First-principles data

We ran HSE06 hybrid DFT on CrTiSiC3 in P3m1 (on the lattice of WTiSiC3) and found that its maximum site-projected spin moment is 2.200 μB.

When B2O9S2 in C2, No. 5 is calculated with r²SCANh, the calculated lowest direct band-gap energy E_dir is 9.191 eV.

We ran r2SCAN meta-GGA on ordered Ga0.375Al0.625P0.125As0.875 in Pm, No. 6 and found that its calculated electronic band gap is 1.51 eV.

We ran LAK on triiron tetraselenide (Fe3Se4) in C2/m, No. 12 (under uniaxial strain of -2% in the [100] direction) and found that its net spin moment is 0.64 μB/atom. When unstrained Fe3Se4 (C2/m) is measured, the saturation moment per atom is 0.1671 μB (powder, experimental value quoted from Tewari 2020).

We ran DFT (PBEsol) on Au7W in I4/mmm, No. 139 and found that its crystal density is 19.29 g/cm³, its mean NN distance is 2.813 Å, its unit-cell parameter a is 4.225 Å, its c lattice constant is 15.07 Å and its mean bond length between the Au site and its 12 nearest neighbours is 2.886 Å.

We ran DFT (PBEsol) on Cl6FeMg in R-3, No. 148 and found that its spin polarisation near the Fermi level is -99.98 % and its maximum site-projected spin moment is 1.620 μB.

We ran r²SCAN+D3(BJ) on Mo2S2Te4W in P3m1, No. 156 (under uniaxial strain of +1% in the [11-20] direction) and found that its strain averaged over the two transverse directions is -0.186 %.

When As2Te5 in C2/m, No. 12 (-1% biaxial strain parallel to (100)) is calculated with HSE06+D3(BJ), the calculated electronic band gap is 0.00 eV.

When Ag4Al3 in I4mm (+1.2% biaxial strain in the (001) plane) is calculated with EAM (force field), the average volume per atom is 16.9 Å³ per atom.

When BaFeO6S in P312, No. 149 is calculated with r²SCAN+SOC, the maximum site-projected spin moment is 1.796 μB and the highest atom-resolved orbital moment mL in absolute value is 0.006 μB.

We ran r2SCAN meta-GGA on BaC2CoO6 in R-3m, No. 166 (ferromagnetic (0001) planes stacked antiferromagnetically) and found that its crystal density is 4.316 g/cm³ and its mean NN distance is 1.527 Å.

When C22H14N2 in P21/c (at 1 GPa) is calculated with rVV10, the calculated lowest direct band-gap energy E_dir is 1.981 eV.

When Ni2PtSi4Ti in Pm, No. 6 is calculated with DFT (PBEsol), the formation energy is -0.55 eV atom⁻¹.

We ran DFT (PBEsol) on Ga7P4Sb3 in R3m, No. 160 (-1.5% biaxial strain parallel to (11-20)) and found that its calculated electronic band gap is 0.00 eV.

When Ag2Ba2O2Se2Zn in I4/mmm, No. 139 is calculated with r2SCAN meta-GGA, the reciprocal of the direction-averaged inverse hole effective mass is 0.441 m0.

When MgTaPtAu in P4/mmm is calculated with r2SCAN meta-GGA, the average volume per atom is 16.7 Å³ per atom.